Computed values

crystal  symmetry  case  measured  method  remark  highest optical phonon frequency at Γ [cm-1]
Y2LuAlO6  No. 148  +2% biaxial strain in (10-10), no Poisson relaxation  -  DFT (PBEsol)  without LO-TO splitting  641
Zr2PtS4Se2  No. 156  -  -  MACE-MPA-0+D3(BJ) (machine-learned potential)  without LO-TO splitting  321
Mg2AuZn3  No. 166  -  -  PET-OMat-S (machine-learned potential)  without LO-TO splitting  265
NbW3  No. 71  -  -  HSE06 hybrid DFT  without LO-TO splitting  270
Ba2RuInO6  No. 225  under biaxial strain of +0.5% in the (111) plane  -  DFT (PBEsol)  not the ground state; without LO-TO splitting  753
wurtzite AlN  P63mc  +2.25% shear strain between [0001] and [11-20]  AlN (F-43m): highest zone-centre phonon = 646 cm⁻¹ (film, infrared spectroscopic ellipsometry)  r2SCAN+D3(BJ)  without LO-TO splitting  748
Sn7S2SeTe4  R3m  -  -  PET-MAD-S 1.6 (machine-learned potential)  without LO-TO splitting  203
Sc3HfN4  No. 65  -  -  DFT (PBEsol)  without LO-TO splitting  635
TaIrRhZn  No. 119  uniaxial strain ∥ [001]: +1.5%, transverse dimensions constant  -  HSE06 hybrid DFT  without LO-TO splitting  203
Ca3SiO  No. 74  uniaxial strain ∥ [010]: -3.6%  -  PET-MAD-S 1.6 (machine-learned potential)  without LO-TO splitting  460
Ti2In  No. 63  -  -  DFT (PBEsol)  without LO-TO splitting  268
ordered Sr0.75Ca1.25As  No. 5  +1.12% shear deformation between [010] and [001]  -  DFT (PBEsol)  without LO-TO splitting  219
ZrTe2S6  C2/m  -  -  r2SCAN+D3(BJ)  without LO-TO splitting  314
RbBrF2  P63/mmc  +2% biaxial strain in the (0001) plane, other dimensions held  -  HISS  without LO-TO splitting  515
Fe2CoGe  No. 123  -  -  DFT (PBEsol)  without LO-TO splitting  292
K2BaSnI6  No. 146  uniaxial strain ∥ [11-20]: -1.6%  -  DFT (PBEsol)  without LO-TO splitting  109